optB86b-vdW, Reuss's bound, as under hydrostatic pressure run on Ca2N [R-3m, #166] finished: bulk modulus K = 35 GPa [measured: bulk modulus 45 GPa (synchrotron powder XRD in a diamond-anvil cell at room temperature)]
r2SCAN run on rock-salt PbSe [Fm-3m] finished: bulk modulus K = 52 GPa [measured: bulk modulus 54 GPa (clausthalite)]
optB88-vdW run on Co3Al2Si3O12 [Ia-3d] finished: bulk modulus K = 175 GPa
PBE+D3 run on fluorite O2U finished: bulk modulus K = 208 GPa [measured: bulk modulus 212.7 GPa (fluorite, single crystal, from stiffness constants)]